Simulation summary

Fe$_{2}$O$_{3}$ (ferric oxide) (Pmma, no. 51) (couplings: orders-hse06, transition: Néel, kelvin: 300) was studied in HSE06 fit to orders, Monte Carlo (remark: classical, and 1120 K with the quantum factor), where its Néel temperature by the fit to orders in HSE06 equals 799 K. Experiment gives Fe2O3 (phase not stated) a Néel temperature of 675 °C (printed as Curie temperature).

S (sulfur) (P2$_{1}$, no. 4) was studied in rev-vdW-DF2, where its volume equals 27.4 Å³/atom. Experiment gives S (Fddd) a volume of 25.78 Å³/atom (diffraction).

Within r²SCAN+U+rVV10, Mn2NF3 (F-43m) is found to have a net moment per magnetic atom with spins free to turn of 4.00 μB.

NiMgH$_{4}$ (I4/mcm, no. 140) was studied in hybrid DFT (HSE06), where its calculated least direct gap equals 1.94 eV.